Computed values

AgY2Mg, (110) slab, about 10 Å thick, with Au for the outermost Ag
functional: rev-vdW-DF2
work function: 3.7 eV

Sc2V2GeSi (space group P4mm)
functional: HSE06 hybrid DFT
density of states within about 0.4 eV of the Fermi level: 0.432 states/eV per atom
spin polarisation near the Fermi level: 32.58 %
largest spin moment on one atom: 0.252 μB

BiSn3Te4 (space group R-3m), (10-10)-oriented surface, 6.6 Å film
functional: SOGGA
remark: doubtful: it includes the strain energy of another functional's geometry
surface energy: 0.4 J/m2

C15 Co2Zr, neutral point defect V_Co, 24-atom cell
functional: DFT (PBEsol)
density of states within about 0.4 eV of the Fermi level: 1.285 states/eV per atom

Ga2InTeSe2 (space group P3m1), neutral point defect V_Ga (next to 1 In and 3 Se), 48-atom cell
functional: r2SCAN+D4
largest spin moment on one atom: 0.084 μB

Al2B3As3Sb2 (space group Imm2), (010)-oriented surface, 3.7 Å film
functional: r2SCAN meta-GGA
remark: doubtful: the cells may differ in a second way, such as a distortion that only some of them made, so their differences needn't come from the stated change
density of states within about 0.2 eV of the Fermi level: 0.313 states/eV per atom

Si5C3 (space group P3m1), neutral point defect Li_i, 32-atom cell
functional: HSE06 hybrid DFT
density of states within about 0.4 eV of the Fermi level: 0.097 states/eV per atom

BaO8Cl2 (space group Fddd), F substituting for O (2-fold site), 1 in 32
functional: r2SCAN-L
remark: doubtful: it includes the strain energy of another functional's geometry
substitution energy: -0.4 eV

barium tungstate (BaWO4) (space group P21/m), (001)-oriented surface, 7.3 Å film
functional: HSE06 hybrid DFT
calculated band gap: 4.1 eV

PtRhGe (space group F-43m), (110)-oriented surface, 6.1 Å film
functional: r2SCAN meta-GGA
surface energy: 1.7 J/m2

LiTiSi2O6 (space group C2/c), (001) surface, 7.4 Å film
functional: HSE12
net moment: 0.1 μB/atom

Ti6O (space group Cmmm)
functional: DFT (PBEsol)
volume: 15 Å³/atom
experimental value: Ti6O (P-31m): volume = 15.43 Å³/atom (diffraction)